First-principles data

Formula; Space group; experiment; Method; Electronic part of the relative permittivity at the r²SCAN level
K2ZrBr2Cl4; C2/m, monoclinic; -; DFT (r2SCAN); 3.06
Li2CdCl4; Imma, orthorhombic; -; DFT (r2SCAN); 2.91
RbLuSe2; R-3m; -; DFT (r2SCAN); 5.03
BeAl2O4; Pnma, orthorhombic; -; DFT (r2SCAN); 2.99
Na3Sc2O4F; R-3m, rhombohedral; -; DFT (r2SCAN); 3.18
K2WO4; C2/m, monoclinic; -; DFT (r2SCAN); 2.53
demicheleite-(I) (BiSI); -; -; DFT (r2SCAN); 8.69
Bi2MgGeO6; R3, rhombohedral; -; DFT (r2SCAN); 5.32
LiGaO2; I41/amd, tetragonal; LiGaO2 (Pna21): electronic permittivity 3.05 (along a); DFT (r2SCAN); 3.68
Tl2Zn3S4; P-4m2, tetragonal; -; DFT (r2SCAN); 7.46
La3WO6Cl3; P63/m; -; DFT (r2SCAN); 4.49
LiCu2VSe4; P-42m, tetragonal; -; DFT (r2SCAN); 6.19
Sr3Sc2O5Cl2; I4/mmm; -; DFT (r2SCAN); 3.66
LuAlO3; Pnma; -; DFT (r2SCAN); 3.82
AlOI; Pca21, orthorhombic; -; DFT (r2SCAN); 3.50
ceria (CeO2); Fm-3m, cubic; electronic permittivity 5.31 (single crystal, transmissivity and reflectivity); DFT (r2SCAN); 6.90
α-MgCl2; R-3m; -; DFT (r2SCAN); 2.55
LiAgO2; C2/m, monoclinic; -; DFT (r2SCAN); 7.31
HfSnO3; R-3, rhombohedral; -; DFT (r2SCAN); 4.50
CaI2; P-3m1; -; DFT (r2SCAN); 3.60
LiTiO(PO4); Pnma, orthorhombic; -; DFT (r2SCAN); 3.57
CuAu-ordered CuInTe2; -; CuInTe2 (I-42d): electronic permittivity 9.3; DFT (r2SCAN); 11.88
kyawthuite (BiSbO4); -; -; DFT (r2SCAN); 4.95